Calculated properties

With rVV10, we obtain for Ge2H12B2N2 (P21/c) (4 GPa) an electron band mass of 0.56 m₀. Calculations on Hf2ZrNbS8 (P3m1) (at 8 GPa) with rev-vdW-DF2 yield a volume of 18.6 Å³/atom. Calculations on copper gallium titanium oxide (CuGaTi2O6) (R3) (under biaxial strain of -3.6% in the (10-10) plane) with DFT-PBEsol (remark: doubtful) yield a direction-averaged hole mass mh (harmonic mean) of 6.327 m₀. With PET-OMAD-S (machine-learned potential), we obtain for Cd2SnS2Te (P-3m1) a lowest ω_opt(Γ) (< 0 if imaginary) of 44.05 cm^-1. With DFT-PBEsol, we obtain for B2 plutonium monosulphide a net spin moment of 2.90 μ_B/atom. With r²SCAN+rVV10, we obtain for barium cuprate (Cmmm) a volume of 15.0 Å³/atom. Calculations on scandium gallium aluminum nitride (Sc2GaAl2N5) (I-4m2) with v2-sregTM yield a calculated Eg (direct) of 2.232 eV. Calculations on Co3Ru3Al5Ge (Cmm2) with DFT (LDA) yield a calculated VBM–CBM gap of 0.00 eV. Calculations on the W-Pd-Ga compound WPd6Ga (P4/mmm) with MACE-MPA-0 (machine-learned potential) (remark: without LO-TO splitting) yield a top zone-centre optical mode of 223 cm^-1. With DFT (LDA), we obtain for the Pt-Co-Ni compound PtCoNi (P3m1) a DOS within ~0.2 eV of EF of 1.107 states/eV per atom, a spin polarization near EF of -64.20 % and a largest on-site spin moment of 1.834 Bohr magnetons. With DFT (r2SCAN), we obtain for iridium palladium silicide (IrPdSi) (P4/nmm) (at the lattice parameters of IrNiSi) an average nearest-neighbor distance ⟨dNN⟩ of 2.259 angstrom and a Pd-site bond length averaged over the 12 nearest neighbours of 2.553 angstrom. Calculations on In2Al2STe3 (P3m1) (under biaxial strain of -1% in the (0001) plane) with DFT (LDA) yield an electron band mass of 0.16 m₀. With MACE-MPA-0 (machine-learned potential), we obtain for the Mn-Pt-Zn compound MnPt5Zn4 (P4/mmm) a polycrystalline shear modulus in the Voigt-Reuss-Hill approximation of 67.29 GPa, a VRH Young's modulus of 179.3 GPa, a single-crystal elastic constant C11 of 275.7 GPa, a single-crystal elastic constant C12 of 105.7 GPa, a single-crystal elastic constant C13 of 151.4 GPa and a single-crystal elastic constant C33 of 232.8 GPa. With evGW@r²SCAN, we obtain for AgNCO (R3m) a calculated Eg (direct) of 4.959 eV. With hybrid DFT (HSE06), we obtain for MgLa2SiO6 (R-3) (under biaxial strain of -3.6% in the (0001) plane) a calculated Eg (direct) of 5.134 eV, an E(ε) − E(0) of 37.64 meV per atom and an average in-plane stress (tensile positive) of -15.72 GPa. With SCAN, we obtain for rutile hafnium dioxide a volume of 12.3 Å³/atom. Experimentally, HfO2 (P21/c) has a volume of 11.53 Å³/atom (diffraction).